{"formula": "CsPbI2Br", "sg": "P4/mmm", "case": "at 2 GPa", "lab value": "CsPbI2Br (P21/m) at ambient pressure: volume = 48.16 Å³/atom (295 K, diffraction)", "xc": "DFT-LDA", "volume per atom [Å3/atom]": 40.7}
{"formula": "NbW2MoS8", "sg": "P-6m2", "xc": "PBE+D3(BJ)", "volume per atom [Å3/atom]": 17.6}
{"formula": "Ge₂SnSe₂Te", "sg": "I4/mmm", "xc": "MACE-MPA-0 (machine-learned potential)", "volume per atom [Å3/atom]": 26.1}
{"formula": "ordered GaP₀.₂₅As₀.₇₅", "sg": "P3m1", "case": "under 6 GPa pressure", "xc": "PW91", "volume per atom [Å3/atom]": 21.5}
{"formula": "PbHgSeTe", "sg": "R3m", "case": "at 0.5 GPa", "xc": "GGA-PBEsol", "volume per atom [Å3/atom]": 27.4}
{"formula": "CdZnSnO₄", "sg": "Imma", "case": "+1.6% (010) biaxial strain", "xc": "PET-MAD-S 1.6 (machine-learned potential)", "volume per atom [Å3/atom]": 13.0}
{"formula": "CsTlCl₃", "sg": "Fm3̄m", "xc": "GGA-PBE", "volume per atom [Å3/atom]": 36.5}
{"formula": "CdSiN2", "sg": "R3m", "case": "at 8 GPa", "xc": "PBE+D3", "volume per atom [Å3/atom]": 11.7}